First-principles data

PET-OMat-S (machine-learned potential) predicts that B2NP (R3m) has a mean atomic volume of 8.8 Å^3/atom.
PBEsol gives AlB2-type YB2 (P6/mmm) (under biaxial strain of +2.4% in the (0001) plane) a mean atomic volume of 12.3 Å^3/atom. In experiments on unstrained YB2 (P6/mmm), the volume is 11.98 Å³/atom (diffraction).